First-principles data

| compound | space group | case | theory | result | experimental value |
|---|---|---|---|---|---|
| AlB2-type TaB2 | P6/mmm, no. 191 | - | r2SCAN+rVV10 | volume 9.1 Å³ per atom | volume 8.81 Å³/atom (diffraction) |
| Sn8GeSi | I-4 | - | LDA | volume 30.2 Å³ per atom | - |
| tetragonal AlB2P2As | I-4m2, no. 119 | (001)-plane biaxial strain: +2%, cell clamped out of plane | evGW0@r2SCAN | calculated smallest direct gap 1.686 eV | - |
| rhombohedral ordered PbS0.5Te0.5 | R-3m, no. 166 | - | PET-OMAD-S (machine-learned potential) | volume 29.4 Å³ per atom | - |